First-principles data

## HoNiSb in F-43m
HSE06+D3 results
mean atomic volume: 19.6 Å³ per atom
experiment: volume = 20.46 Å³/atom (diffraction)